Simulation summary

PET-OMat-S (machine-learned potential) predicts that Mo substituting for Nb in A15 Nb3Al (Pm-3n) (1 in 24) has a substitution energy of -0.07 eV.
hybrid DFT (HSE06) gives MgZnW2O8 (P2) a theoretical widest gap near the Fermi level of 4.545 eV and a theoretical gap between filled and empty levels of 4.545 eV.
DFT (PBE) gives BaCo2P2O8 (R-3) a volume of 12.5 Å³ per atom. Experiment gives it a volume of 12.15 Å³/atom (298 K, diffraction).
rev-vdW-DF2 predicts that Cu (311) (thickness t = 14.0 Å) has a density of states within about 0.2 eV of the Fermi level of 0.313 states/eV per atom.
PBE+D3(BJ) gives a nanosheet of monoclinic SnGeS$_{2}$Se$_{2}$ (Pm, monoclinic) (2-layer slab) a theoretical band gap of 0.21 eV.
DFT (PBE) gives the (100) surface of GePb2 (I-4m2) (7.0 Å film) a surface energy of 0.32 J/m².
DFT (LDA) gives a substitutional In impurity at the Sn site (InSn) in rhombohedral SnSb$_{2}$Se$_{2}$Te$_{2}$ (R3m, rhombohedral) (sublattice concentration 1/4) (remark: doubtful: it includes the strain energy of another functional's geometry) a substitution energy of -0.04 eV.
DFT (PBE) predicts that rhombohedral BiFe$_{2}$AlO$_{6}$ (R3, rhombohedral) has a lattice constant a of 5.255 Å and a lattice constant c of 14.14 Å.
DFT (PBEsol) predicts that tetragonal Ru$_{2}$PtNi$_{2}$Al$_{5}$ (110) (P4/mmm, tetragonal) (thickness t = 4.3 Å) (remark: doubtful) has a density of states within about 0.2 eV of the Fermi level of 0.803 states/eV per atom.
DFT (PBE) gives H substituting for O in CaCl2-type TiO2 (Pnnm) (under -1.5% of biaxial strain in the (100) plane, 6.25% H) a lattice constant a of 4.574 Å, a lattice constant b of 4.752 Å, a lattice constant c of 2.919 Å, a mean distance from the doped site to its 3 nearest neighbours of 2.116 Å and a change in volume per atom of 0.484 %.
DFT (PBEsol) predicts that tetragonal ordered GaP$_{0.8}$Sb$_{0.2}$ (I-4m2, tetragonal) has a bulk modulus of 76 GPa.
DFT (LDA) gives cubic Li$_{2}$S (111) (thickness t = 13.1 Å) (remark: doubtful: it includes the strain energy of another functional's geometry) a surface energy of 0.45 J/m².
DFT (r2SCAN) gives triclinic Sn$_{3}$SiSSe$_{7}$ (P1, triclinic) an electron effective mass of 0.33 electron masses.
DFT (PBEsol) predicts that a substitutional N impurity at the O site (NO) in α-quartz SiO$_{2}$ (P3$_{2}$21, trigonal) (16.7% N doping) has a net spin moment of the cell of 1 μB.
DFT (PBEsol) gives orthorhombic HfZrTi$_{2}$N$_{2}$ (Cmmm, orthorhombic) a bulk modulus of 206 GPa.
TPSS gives a neutral vacant Ge site (VGe) in cubic ordered Sn$_{0.125}$Si$_{0.375}$Ge$_{0.5}$ (P-43m, cubic) (vs. pure elements, 32 atoms/cell) (remark: doubtful: it includes the strain energy of another functional's geometry) a formation energy of 1.76 eV.
DFT (PBEsol) predicts that cubic ordered Li$_{2}$Se$_{0.25}$S$_{0.75}$ (Pm-3m, cubic) has an electron effective mass of 0.38 electron masses.
DFT (LDA) predicts that the (110) surface of Ti2CuAl (Pmmm) (4.6 Å film) has a theoretical band gap of 0.00 eV.
MACE-MPA-0 (machine-learned potential) predicts that the neutral La self-interstitial (La$_{i}$) in AuCu3-type LaSn$_{3}$ (32-atom supercell, La-rich conditions) has a formation energy of 0.35 eV.
PET-MAD-S 1.6 (machine-learned potential) predicts that the (100) surface of TaVNbWO8 (Imm2) (10.0 Å film) has a surface energy of 1.48 J/m².
vdW-DF2 gives Sn4Se5S3 (Cm) an electron effective mass of 0.45 electron masses.
DFT (PBEsol) predicts that Zn4Te3Se (P-43m) has a volume of 26.5 Å³ per atom.
DFT (PBEsol) predicts that AgCuAl3 (P3m1) has a density of states within about 0.2 eV of the Fermi level of 0.302 states/eV per atom, a shear modulus (Hill average) of 28.00 GPa, a Young's modulus (Hill average) of 76.89 GPa, an elastic constant C11 of 152.0 GPa, an elastic constant C12 of 90.26 GPa and an elastic constant C13 of 61.39 GPa.
optB88-vdW gives a nanosheet of Bi$_{2}$Sb$_{4}$Se$_{9}$ an ionization energy of 5.78 eV.
PBEsol+D3(BJ) predicts that a nanosheet of monoclinic ordered InSe$_{0.5}$S$_{0.5}$ (Cm, monoclinic) (2-layer slab) has an electron affinity of 3.75 eV.
DFT (PBE) predicts that orthorhombic Hf$_{2}$TiN$_{3}$ (010) (Immm, orthorhombic) (thickness t = 8.9 Å) has a mean distance to the nearest neighbour of 2.144 Å, a distance between the film's outermost nuclei of 6.834 Å and a shortest distance between two atoms of 2.055 Å.
WC predicts that rhombohedral ordered Ca$_{0.5}$Ba$_{0.5}$S (11-20) (R-3m, rhombohedral) (thickness t = 8.5 Å) has a theoretical band gap of 2.06 eV.
DFT (PBE) predicts that the (010) surface of Fe2GaN3 (Imm2) (14.2 Å film) (remark: doubtful) has a mean distance to the nearest neighbour of 1.821 Å, a distance between the film's outermost nuclei of 13.09 Å and a shortest distance between two atoms of 1.712 Å.
DFT (PBE) predicts that monoclinic Sc$_{3}$In$_{2}$GaN$_{6}$ (C2/m, monoclinic) (remark: doubtful) has a hole mass (harmonic mean over directions) of 0.423 m_e.
PET-OMat-S (machine-learned potential) predicts that cubic Ta$_{8}$Si$_{7}$C (Fm-3m, cubic) has a bulk modulus of 167 GPa.
hybrid DFT (HSE06) predicts that a neutral vacant Si site (VSi) (site 7 of 7) in monoclinic ordered Sn$_{0.125}$Si$_{0.875}$C (Pm, monoclinic) (32-atom supercell) (remark: doubtful) has a theoretical widest gap near the Fermi level of 0.838 eV.
r2SCAN+rVV10 predicts that a sheet of Sn3GeSe8 (P-3m1) (2 layers) has an electron affinity of 5.66 eV.